{"formula": "orthorhombic GaAl5As3P3", "sg": "Pmm2", "xc": "LDA", "V/N [Å³/atom]": 21.1}
{"formula": "monoclinic Re2Ni4GaAl", "sg": "C2/m", "xc": "PBEsol", "V/N [Å³/atom]": 12.2}
{"formula": "Co3Ni3Sn4Te2S2", "sg": "Cm", "xc": "PBEsol", "V/N [Å³/atom]": 16.7}
{"formula": "rock-salt lead(II) selenide", "sg": "Fm-3m", "observed": "volume = 28.71 Å³/atom (diffraction)", "xc": "PET-OMAD-S (machine-learned potential)", "V/N [Å³/atom]": 28.4}